* InGaO$_{3}$ in R32, No. 155, (10$\bar{1}$0) biaxial strain, ε = -1.5%: HSE06@PBE calculated band gap 3.30 eV [measured: unstrained InGaO3 (β-Ga2O3 type, C2/m): band gap = 3.3 eV (approximate)]
* RbKHgO$_{2}$ in I4mm, No. 107, under uniaxial strain of -2.4% in the [001] direction: PBE volume 24.2 Å³ per atom
* CuO in P42/mmc: PBEsol density 6.170 g/cm³, mean distance to the nearest neighbour 1.930 Å, lattice constant a 2.895 Å, lattice constant c 5.107 Å, mean distance from the Cu site to its 4 nearest neighbours 1.930 Å [measured: CuO (C2/c): density = 6.4 g/cm³ (293 to 298 K)]
* GaAl$_{5}$N$_{6}$ in Pm, No. 6: PBEsol bulk modulus 200 GPa
* WMoGeSi$_{3}$ in Amm2, No. 38, (100) biaxial strain, ε = +1%: PBE (remark: doubtful) density of states within about 0.2 eV of the Fermi level 0.119 states/eV per atom
* CsPbBr2I in P4/mmm, +0.8% biaxial strain in the (100) plane: GW (G0W0 from PBE) calculated band gap 2.10 eV
* SnGeTe2 in Pmn21, -1.5% biaxial strain in the (010) plane: PBE (remark: doubtful) density of states within about 0.2 eV of the Fermi level 0.040 states/eV per atom
* Mn$_{2}$OSe in R$\bar{3}$m, No. 166, at 10 gigapascals: PBEsol net magnetic moment 1.92 μB per atom
* Pd3Fe in R-3m: optB86b-vdW net magnetic moment 0.94 μB per atom [measured: Pd3Fe (Cu3Au type, Pm-3m): saturation moment per atom = 1.06 μB (300 K)]
* NbMoAl10 in R-3, -1% uniaxial strain along [0001]: r2SCAN density of states within about 0.4 eV of the Fermi level 0.197 states/eV per atom
* BaSrZrSnO$_{6}$ in F$\bar{4}$3m, No. 216, (001) biaxial strain, ε = +1%: LDA volume 13.7 Å³ per atom
* VS$_{2}$, 2D form: HSE06 net magnetic moment 0.33 μB per atom
* TiMg in P$\bar{6}$m2, No. 187: EAM (force field) volume 19.5 Å³ per atom
* Ag2SnF6 in P-31m: SevenNet-0 (machine-learned potential) lowest optical phonon at the zone centre (negative if imaginary) 26.10 cm⁻¹
* RuIr in P$\bar{6}$m2, No. 187, at the lattice parameters of LiIr: PBE mean Fermi velocity 5.375 10⁵ m/s
* cubic NbN, at the lattice parameters of ZrN: SevenNet-l3i5 (machine-learned potential) bulk modulus 217 GPa [measured: NbN (Fm-3m): bulk modulus = 319 GPa (on a polycrystal)]
* Ti$_{4}$Si$_{3}$Ge in P2/m, No. 10, under uniaxial strain of +0.8% in the [001] direction: PBEsol density of states within about 0.2 eV of the Fermi level 0.523 states/eV per atom, energy relative to the unstrained cell 0.459 meV/atom, uniaxial stress, positive in tension 1.361 GPa
* FeCoPt$_{2}$ in Fm$\bar{3}$m, No. 225: PBEsol (remark: not the ground state) density 15.73 g/cm³, mean distance to the nearest neighbour 2.587 Å, lattice constant a 5.974 Å, mean distance from the Pt site to its 8 nearest neighbours 2.587 Å
* Sr2TiNbO6 in P4/mmm, -3% biaxial strain in the (001) plane: PBE volume 12.3 Å³ per atom
* Cu2O in Pn-3m, +4.5% uniaxial strain along [110]: PBE+D4 volume 12.9 Å³ per atom [measured: unstrained Cu2O (Pn-3m): volume = 12.96 Å³/atom (diffraction)]
* Li$_{16}$Ta$_{2}$N$_{8}$O in R$\bar{3}$, No. 148, (0001) biaxial strain, ε = +1.5%: HSE06@PBE calculated smallest direct gap 4.527 eV
* ZrMoO$_{5}$ in Pm, No. 6, ε$_{biax}$ = +2% in the (010) plane, all other strains zero: PBEsol mean distance to the nearest neighbour 1.886 Å, shortest distance from O to its first shell of neighbours 1.769 Å, longest distance from O to its first shell of neighbours 2.227 Å
* K$_{2}$MgSnF$_{6}$ in C2/m, No. 12: PET-OMat-S+D3(BJ) (machine-learned potential) volume 15.7 Å³ per atom
* Tm$_{2}$PtCrO$_{6}$ in P2$_{1}$/c, No. 14: PBE+U formation energy -2.75 eV per atom
* AlB5N4P2 in Cm, at 2 GPa: rev-vdW-DF2 volume 11.7 Å³ per atom
* ZrSiO$_{4}$ in F$\bar{4}$3m, No. 216, ε$_{biax}$ = -1.5% in the (110) plane, all other strains zero: GW (G0W0 from PBEsol) calculated smallest direct gap 7.218 eV
* moganite (SiO$_{2}$) in C2/c, No. 15: PBEsol (remark: without LO-TO splitting) highest zone-center phonon frequency 1176 cm⁻¹ [measured: SiO2 (P42/mnm): highest zone-centre phonon = 966.2 cm⁻¹ (Raman)]
* CsRbCd$_{2}$F$_{6}$ in Fm$\bar{3}$m, No. 225, under uniaxial strain of +1% in the [111] direction: PBE (remark: doubtful) hole mass (harmonic mean over directions) 1.019 m_e
* Mo2Re2SSe7 in P3m1, at 6 GPa: LDA calculated band gap 0.00 eV
* Si3CGe2 in P3m1: SCAN (remark: doubtful) density of states within about 0.2 eV of the Fermi level 0.086 states/eV per atom
* La$_{3}$Fe$_{2}$Ga$_{7}$ in Cmmm, No. 65: PBE net magnetic moment 0.00 μB per atom
* B4 MgO: PBE (remark: without LO-TO splitting) highest zone-center phonon frequency 516 cm⁻¹ [measured: MgO (rocksalt, Fm-3m): highest zone-centre phonon = 401 cm⁻¹ (powder, IR absorption)]